{"compound": "SrCaMg", "space_group": "P-1", "method": "r²SCAN", "cell parameter a [Å]": 4.267, "b [Å]": 7.188, "c-axis lattice parameter [Å]": 8.721, "theoretical density [g/cm³]": 2.063, "mean nearest-neighbour distance [Å]": 3.428, "average distance d_avg from Mg to the 8 nearest atoms [Å]": 3.539}
{"compound": "monoclinic AlNbF5", "space_group": "C2/m, no. 12", "method": "r²SCAN", "remark": "doubtful: a label or description may not fit the structure that was computed", "cell parameter a [Å]": 8.539, "c-axis lattice parameter [Å]": 3.402}
{"compound": "antifluorite Mg2C", "system": "palladium atom occupying a magnesium lattice site (Pd_Mg), 2.5% Pd doping", "method": "r²SCAN", "cell parameter a [Å]": 5.423, "mean dopant–neighbour distance over the 4 closest atoms [Å]": 2.461, "volumetric strain based on volume per atom [%]": 0.050}
{"compound": "AgAlO2", "space_group": "P63/mmc", "system": "V substituting for Al, 1 in 8", "method": "r²SCAN", "cell parameter a [Å]": 2.902, "mean dopant–neighbour distance over the 6 closest atoms [Å]": 1.997, "volumetric strain based on volume per atom [%]": 1.585}
{"compound": "tetragonal AlCo2Ti2", "space_group": "P4/mbm, no. 127", "method": "r²SCAN", "cell parameter a [Å]": 6.798, "c-axis lattice parameter [Å]": 2.918, "theoretical density [g/cm³]": 5.925, "mean nearest-neighbour distance [Å]": 2.467, "closest atom–atom distance [Å]": 2.421}
{"compound": "α-Li2O", "system": "zirconium atom occupying a lithium lattice site (Zr_Li), 1/32 substitution", "method": "PBEsol", "cell parameter a [Å]": 4.710, "mean dopant–neighbour distance over the 4 closest atoms [Å]": 2.087, "volumetric strain based on volume per atom [%]": 8.661}
{"compound": "Bi2CuO4", "space_group": "P4/ncc", "system": "Zn substituting for Bi, 1 in 8", "method": "r²SCAN", "remark": "not the ground state", "cell parameter a [Å]": 8.387, "c-axis lattice parameter [Å]": 5.825, "mean dopant–neighbour distance over the 4 closest atoms [Å]": 2.024, "volumetric strain based on volume per atom [%]": -3.025}
{"compound": "PdNb2S6", "space_group": "C2/m", "system": "Br substituting for S (site 2 of 3), 1 in 18", "method": "r2SCAN+D3(BJ)", "cell parameter a [Å]": 11.96, "b [Å]": 3.292, "c-axis lattice parameter [Å]": 10.06, "mean dopant–neighbour distance over the 3 closest atoms [Å]": 2.637, "volumetric strain based on volume per atom [%]": 2.065}
{"compound": "YB4", "space_group": "P4/mbm", "system": "Ca substituting for Y, 1 in 8", "method": "r²SCAN", "cell parameter a [Å]": 7.107, "c-axis lattice parameter [Å]": 4.024, "mean dopant–neighbour distance over the 18 closest atoms [Å]": 2.825, "volumetric strain based on volume per atom [%]": 0.274}
{"compound": "monoclinic SnCdCu2SSe3", "space_group": "Cm, no. 8", "system": "chlorine atom occupying a selenium lattice site (Cl_Se) (site 2 of 2), 1/12 substitution", "method": "r²SCAN", "cell parameter a [Å]": 8.132, "b [Å]": 8.166, "c-axis lattice parameter [Å]": 7.016, "mean dopant–neighbour distance over the 4 closest atoms [Å]": 2.659, "volumetric strain based on volume per atom [%]": 0.448}
{"compound": "tetragonal TlS", "space_group": "I4/mcm, no. 140", "experiment": "a = 7.79, c = 6.79 Å (tetragonal), density 7.61 g/cm³ (tetragonal)", "method": "r²SCAN", "cell parameter a [Å]": 7.874, "c-axis lattice parameter [Å]": 6.898, "theoretical density [g/cm³]": 7.343, "mean nearest-neighbour distance [Å]": 2.778, "closest atom–atom distance [Å]": 2.574}
{"compound": "orthorhombic PbO", "experiment": "a = 5.891, b = 5.489, c = 4.775 Å (diffraction, on the paper's own axes), density 9.4 g/cm³ (massicot, powder, pigment)", "method": "HSE06+D3", "cell parameter a [Å]": 6.047, "b [Å]": 5.649, "c-axis lattice parameter [Å]": 4.702, "theoretical density [g/cm³]": 9.229, "mean nearest-neighbour distance [Å]": 2.220, "average distance d_avg from Pb to the 4 nearest atoms [Å]": 2.348}